MnLaNP (P4/nmm) (+1.5% biaxial strain in the (001) plane) was studied in DFT-PBEsol, where its strain perpendicular to the (001) plane equals -1.346 %.

C6H8Ga2O4 (P-1) was studied in r2SCAN+D3(BJ), where its VRH shear modulus G equals 10.91 GPa, its E_VRH equals 28.86 GPa and its Hill-averaged Poisson ratio equals 0.323.

titanium(II) oxide (P-62m) was studied in mBEEF, where its near-Fermi-level density of states (DOS, window half-width ≈ 0.2 eV) equals 0.115 states/eV per atom.

Au8Mo (I4/mmm) was studied in SevenNet-0 (machine-learned potential), where its VRH shear modulus G equals 11.52 GPa, its E_VRH equals 33.64 GPa, its single-crystal elastic constant C11 equals 147.6 GPa, its single-crystal elastic constant C12 equals 140.6 GPa, its single-crystal elastic constant C13 equals 135.9 GPa and its single-crystal elastic constant C33 equals 153.6 GPa.

PdCsO6Br (P312) (+0.75% biaxial strain in the (11-20) plane) was studied in DFT-HSE06, where its strain perpendicular to the (11-20) plane equals -0.415 %.

C40H60N2O6 (P-1) (at 2 GPa) was studied in PET-OMAD-S+D3(BJ) (machine-learned potential), where its volume equals 6.9 A^3/atom. In the lab, C40H60N2O6 (P-1) at ambient pressure shows a volume of 8.25 Å³/atom (120 K, diffraction).

Within DFT-HSE06, Li2CoMn (P4/mmm) (remark: doubtful; without LO-TO splitting) is found to have a top zone-centre optical mode of 433 cm^-1.

Ti4Ta4TeSe3 (I4mm) was studied in r2SCAN+D3(BJ), where its aggregate shear-wave velocity VS equals 2.262 km/s and its elastic-constant Debye temperature TD equals 279.4 K.

MnCaBaO4 (I4mm) (+0.5% uniaxial strain along [001]) was studied in r2SCAN+rVV10, where its net magnetic moment μ equals 0.00 Bohr magnetons per atom.

Within r2SCAN+D3(BJ), Mg3SiS2F6 (P-3m1) is found to have a formation energy from the elements of -2.75 eV/atom.

Within MS2, HgIr7 (Fm-3m) (-1% biaxial strain in the (111) plane) is found to have a volume of 14.4 A^3/atom.

BiRuCeO (P4/nmm) was studied in MS1, where its net magnetic moment μ equals 0.26 Bohr magnetons per atom.